Calculated properties

1. VPd2Au [No. 123], -0.75% uniaxial deformation along [100]: TM average volume per atom 14.8 Å3/atom
2. Au2GeSSe2 [Cmc21]: GW (G0W0 from r²SCAN) theoretical energy band gap 1.81 eV
3. SnPbGe2 [P-4m2]: r2SCAN meta-GGA mean density of states in a window of roughly ±0.2 eV centred on EF 0.074 states/eV per atom
4. Ba6ZrTe3Se5 [No. 42]: MACE-MPA-0 (machine-learned potential) (remark: without LO-TO splitting) highest-frequency Γ mode without LO–TO splitting 145 cm^-1
5. Sc2SiO2 [No. 139]: MACE-MPA-0 (machine-learned potential) highest phonon frequency at q = 0 for the cell used in the calculation 655.1 cm^-1
6. Au4SnIn [No. 65]: PET-OMat-S (machine-learned potential) formation enthalpy -0.14 eV/atom
7. Au2HgSnTe4 [No. 121]: r²SCAN+SOC mean density of states in a window of roughly ±0.2 eV centred on EF 0.104 states/eV per atom
8. Sn2Ge2S3Se [No. 8], +2% biaxial strain parallel to (001): DFT (PBEsol) (remark: without LO-TO splitting) highest-frequency Γ mode without LO–TO splitting 233 cm^-1
9. FeTe [P63/mmc]: r2SCAN meta-GGA net magnetic moment μ 1.41 Bohr magnetons per atom
10. LaPtSn [No. 187]: DFT (PBEsol) (remark: without LO-TO splitting) highest-frequency Γ mode without LO–TO splitting 178 cm^-1
11. HfTi2S5Se [P3m1], on the lattice of HfZr2S5Se: r²SCAN+D3(BJ) mean nearest-neighbor separation 2.516 Å, average distance from the Ti site to its 6 nearest neighbors 2.510 Å
12. SnTe [No. 166], (0001) biaxial strain, ε∥ = +1.5%, ε⊥ = 0: optPBE-vdW minimum optical phonon frequency ω_min at the Γ point (imaginary modes negative) 39.64 cm^-1
13. HfTiSe4 [P2/m], at 2 GPa: r²SCAN+D3(BJ) mean density of states in a window of roughly ±0.2 eV centred on EF 0.128 states/eV per atom
14. MgPb3Sn2Te6 [No. 156]: DFT (PBEsol) (remark: without LO-TO splitting) highest-frequency Γ mode without LO–TO splitting 200 cm^-1
15. BaPBiO6 [No. 149]: HSE06 hybrid DFT minimum optical phonon frequency ω_min at the Γ point (imaginary modes negative) 91.54 cm^-1
16. SrAgRhH6 [No. 216]: r2SCAN meta-GGA calculated density 5.293 g/cm3, mean nearest-neighbor separation 1.859 Å, unit cell dimension a 7.256 Å, average distance from the Sr site to its 12 nearest neighbors 2.570 Å
17. CuAu-type CuInSe2: DFT (PBEsol) (remark: without LO-TO splitting) highest-frequency Γ mode without LO–TO splitting 207 cm^-1; vs observed: CuInSe2 (I-42d): highest zone-centre phonon 212 cm⁻¹ (unpolarised far-infrared reflectivity)
18. SnPt2Se6 [No. 148]: rSCAN (remark: doubtful: it includes the strain energy of another functional's geometry) formation enthalpy -0.46 eV/atom
19. SrCaZn4Bi4 [No. 12]: SevenNet-l3i5 (machine-learned potential) bulk modulus K 33 GPa
20. Zr2PtPd [Cmmm]: PET-MAD-S 1.6 (machine-learned potential) formation enthalpy -0.83 eV/atom
21. BaAu2Cu3 [No. 191]: r²SCAN+SOC average volume per atom 19.0 Å3/atom
22. Sr4Bi2O [No. 139]: r2SCAN meta-GGA highest phonon frequency at q = 0 for the cell used in the calculation 278.4 cm^-1
23. KBe2BO3F2 [No. 155], -1.5% biaxial strain parallel to (10-10): HSE06+BSE Eb^exc of the direct-exciton ground state 1.334 eV, n_BSE(589 nm) 1.557; vs observed: unstrained KBe2BO3F2 (R32): refractive index 1.487 (at 400 nm, in the basal plane)
24. K2Na2HgAs2 [No. 166]: DFT (PBEsol) electron band mass 0.23 m₀